| Crystal | Symmetry | Case | Method | Remark | Result | expt. |
|---|---|---|---|---|---|---|
| La5Sn3 | P63/mcm | neutral Sn vacancy, 32-atom cell | DFT-r2SCAN | - | D(E) averaged from about 0.4 eV below to about 0.4 eV above EF 1.019 states/eV per atom | - |
| Ga4AlP2As3 (11-20) | R3m | 3.9 Å thick | optB88-vdW | doubtful: it includes the strain energy of another functional's geometry | surface energy 0.7 J m⁻² | - |
| YSc2In2N5 | Immm | - | DFT-PBEsol | - | mean atomic volume 12 A^3/atom | - |
| BiSb3S4Br4 | Pm | - | PBE+D3(BJ) | - | density ρ 5.394 g/cm³; average nearest-neighbor distance 2.684 Å; unit cell dimension a 8.164 Å; length of lattice vector b 3.956 Å; c 9.742 Å; conventional unit cell angle β 90.13 deg | - |
| CoCuSn2 (10-10) | P-3m1 | 3.4 Å thick | RPBE | - | workfunction 4.1 eV | - |
| hcp Ru | P63/mmc | (0001) surface, 8.6 Å film | DFT (LDA) | - | surface energy 3.2 J m⁻² | - |
| HfO2 | Pbca | (001) surface, 10.1 Å film | optB88-vdW | - | E_vac − E_CBM 3.9 eV | HfO2 (phase not stated): electron affinity = 2.7 eV |
| ZrGeTe4 (110) | Cmc21 | 11.5 Å thick | HSE06@PBE | - | calculated VBM–CBM gap 0.9 eV | ZrGeTe4 (Cmc21): optical gap = 0.5 eV (roughly, an indirect gap, at room temperature, from a Tauc plot, on bulk flakes) |